Formula	Space group	System	Theory	Remark	Result	measured
Sr₂P₂O₇	C2/m	-	r2SCAN+D3(BJ)-ATM	-	volume 15 Å³ per atom	Sr2P2O7 (Pna21): volume = 14.42 Å³/atom (diffraction)
Zn₃Cd₂S₄Se	I4̄m2	(1 0 0) facet, 7.9 Å film	AM05	-	EA 3.6 eV	-
BaOsFeO6	P312	(11-20) surface, 7.6 Å film	vdW-DF-C09	-	net magnetic moment μ 0.5 μB/atom	-
SnNiO₃	R3c	copper dopant on a nickel site (Cu_Ni), 1 in 8	HSE12s	doubtful	theoretical largest gap near EF 3.118 eV	-
In₅Hf₂	-	thin (100)-oriented layer, about 10 Å thick, with Tl for the outermost In	HSE12	-	theoretical bandgap energy 0.0 eV	-
CrNa₂KO₄	I4̄2m	(1 0 0) facet, 14.4 Å film	r2SCAN+rVV10	-	ionization potential (IP) 3.9 eV	-
Y₂C₃N₆	#12	manganese-on-yttrium substitution, 1 of 6 replaced	r2SCAN	-	substitutional energy 5.9 eV	-
Sm₆O₆TeS₂	P3̄1m	-	PBEsol	-	ΔEf -2.8 eV atom⁻¹	-
InFe₄Ti	F4̄3m	-	r2SCAN	doubtful	cell length a 6.912 Å	-
Sn₃Zr₅	P6₃/mcm	cadmium dopant on a tin site (Cd_Sn), 1 in 12	r2SCAN	-	substitutional energy 1.6 eV	-
Na₂CsP	Pmmn	neutral native sodium interstitial (Naᵢ), 32-atom cell, from the pure elements	LDA	doubtful: it includes the strain energy of another functional's geometry	formation energy 1.0 eV	-
Rh₃YP	I4mm	-	HSE06	-	theoretical bandgap energy 0.0 eV	-
SnHgCu₂Se₂Te₂	Fmm2	-	r2SCAN	-	cell length a 8.574 Å; unit-cell edge length b 8.604 Å; lattice constant c 11.90 Å	-
Au₃Y	Pmmn	zinc dopant on a gold site (Zn_Au) (site 1 of 2), 1 in 24	PBEsol	-	substitutional energy 0.3 eV	-
RuY₃Ba	-	thin (001)-oriented layer, about 13 Å thick (on the ordered crystal's own axes)	PBEsol	-	cell length a 6.083 Å; unit-cell edge length b 7.820 Å; nearest-neighbor distance averaged over all atoms 2.908 Å; z_max − z_min of the atomic positions 11.69 Å	-
CoRuTaMg	F4̄3m	iridium dopant on a cobalt site (Ir_Co), 1 in 8	r2SCAN	-	substitutional energy -1.5 eV	-